crystal & symmetry & system & functional & remark & result & experimental value \\
\hline
TiFe3B4 & Pm & - & DFT (PBE) & - & D_calc 6.173 g/cm3; mean nearest-neighbour distance 1.975 Å; length of lattice vector a 4.226 Å; b-axis length 2.968 Å; lattice constant c 5.550 Å; conventional unit-cell parameter β 91.55 ° & - \\
AsTe & Fm-3m & - & DFT (PBEsol) & doubtful & electronic DOS in a window of about ±0.2 eV centered on the Fermi energy 0.576 states/eV per atom; average Fermi velocity 14.31 10⁵ m/s & - \\
BaSrHf2O6 & Amm2 & - & vdW-DF-cx & - & V/N 14 A^3/atom & - \\
InGaPSb & R3m & under uniaxial strain of -1.5% in the [11-20] direction & DFT (PBE) & - & V/N 29 A^3/atom & - \\
YIn4N5 & I4/m & +1.5% biaxial strain in the (001) plane, other dimensions held & DFT (PBEsol) & - & effective mass of electrons 0.09 mₑ & - \\
NbO2 & C2/m & +2.25% biaxial strain in the (001) plane, other dimensions held & PET-OMAD-S (machine-learned potential) & - & strain energy per atom 25.28 meV atom⁻¹; half-trace of the in-plane stress tensor (compression negative) 9.436 GPa & - \\
TiSiO4 & F-43m & - & PW91 & - & effective mass of electrons 3.77 mₑ & - \\
Ti3IrSi4 & Pm & +1% biaxial strain parallel to (001) & r2SCAN meta-GGA & - & length of lattice vector a 4.964 Å; b-axis length 3.797 Å; lattice constant c 6.153 Å; D_calc 6.421 g/cm3; mean nearest-neighbour distance 2.495 Å; shortest Ir–neighbor distance in the first coordination shell 2.499 Å & - \\
TaCd3 & Pm-3m & (001)-plane biaxial strain: +1%, cell clamped out of plane & DFT (PBEsol) & - & calculated band gap 0.0 eV & - \\
Ga2TeSe & P-6m2 & under uniaxial strain of -2.4% in the [11-20] direction & PBE+D3(BJ) & - & effective mass of electrons 0.08 mₑ & - \\
SbB2As3 & P-3m1 & - & DFT-LDA & - & formation energy per atom 0.2 eV atom⁻¹ & - \\
Sr2BiTaO6 & Pmm2 & at 4 GPa & vdW-DF2 & - & V/N 17 A^3/atom & - \\
In4Te2SeS & P3m1 & -0.75% biaxial strain in the (0001) plane & PET-MAD-S 1.6+D3(BJ) (machine-learned potential) & - & V/N 31 A^3/atom & - \\
Zn2HfSnO6 & R3 & - & SevenNet-l3i5 (machine-learned potential) & - & V/N 12 A^3/atom & - \\
Mg4SSe2Te & Amm2 & - & DFT-LDA & - & low-frequency dielectric constant 7 & - \\
Zn4SSe2Te & P3m1 & - & DFT (PBE) & - & shear modulus (VRH average) 25.88 GPa; E_VRH 67.12 GPa; elastic stiffness c11 91.07 GPa; elastic stiffness c12 39.94 GPa; elastic stiffness c13 30.91 GPa & - \\
BaSrRu2O6 & Amm2 & +2.4% biaxial strain in the (001) plane & DFT (PBE) & - & electronic DOS in a window of about ±0.2 eV centered on the Fermi energy 0.636 states/eV per atom & - \\
ScGaAl6N8 & C2/m & -1.5% biaxial strain in the (100) plane & DFT (PBEsol) & - & orientationally averaged effective hole mass (harmonic average) 0.547 mₑ; strain energy per atom 6.065 meV atom⁻¹; half-trace of the in-plane stress tensor (compression negative) -7.409 GPa & - \\
Ga4Te3S & P3m1 & - & PET-OMat-S+D3(BJ) (machine-learned potential) & - & V/N 28 A^3/atom & - \\
Pb4CdSnTe6 & P-3m1 & - & DFT (PBE) & - & bulk modulus K 40 GPa & - \\
LiBeAs & P4/nmm & +1.5% biaxial strain parallel to (110) & DFT (PBE) & - & low-frequency dielectric constant 17 & - \\
TaW3Se8 & Pmm2 & +1.5% biaxial strain parallel to (010) & PBE+D3(BJ) & - & length of lattice vector a 3.367 Å; b-axis length 12.61 Å; lattice constant c 5.838 Å; D_calc 9.138 g/cm3; mean nearest-neighbour distance 2.554 Å; shortest Se–neighbor distance in the first coordination shell 2.550 Å & - \\
Re3SnC & Pm-3m & - & r2SCAN meta-GGA & - & V/N 14 A^3/atom & - \\
Cd5HgTe6 & P3m1 & - & r2SCAN meta-GGA & - & effective mass of electrons 0.06 mₑ & - \\
NbWO5 & I4mm & - & DFT (PBEsol) & - & electronic DOS in a window of about ±0.2 eV centered on the Fermi energy 0.273 states/eV per atom & - \\
TiTaRuAl & F-43m & at 2 GPa & DFT (PBE) & - & V/N 16 A^3/atom & - \\
PbSnBi2 & R3m & - & r2SCAN meta-GGA & - & electronic DOS in a window of about ±0.2 eV centered on the Fermi energy 0.499 states/eV per atom; average Fermi velocity 10.59 10⁵ m/s & - \\
MnPtSe2 & P-3m1 & - & SevenNet-l3i5 (machine-learned potential) & - & formation energy per atom -0.2 eV atom⁻¹ & - \\
MnPdGe & P-62m & - & DFT (PBEsol) & - & net magnetization 1.1 Bohr magnetons per atom & saturation moment per atom 1.167 μB (powder, 6 K, saturation magnetization) \\
Hg3Sn & C2/m & in the unit cell of In3Sn & DFT (PBEsol) & - & mean nearest-neighbour distance 2.980 Å; ⟨d⟩ from the Hg site to its 12 NNs 3.357 Å & - \\
In2TeSe & R3m & - & r2SCAN+D3(BJ) & - & length of lattice vector a 4.175 Å; lattice constant c 25.94 Å; D_calc 5.550 g/cm3; mean nearest-neighbour distance 2.741 Å & - \\
AgGaSeTe & P4mm & in the unit cell of InGaSeTe & DFT (PBEsol) & - & calculated band gap 0.0 eV & - \\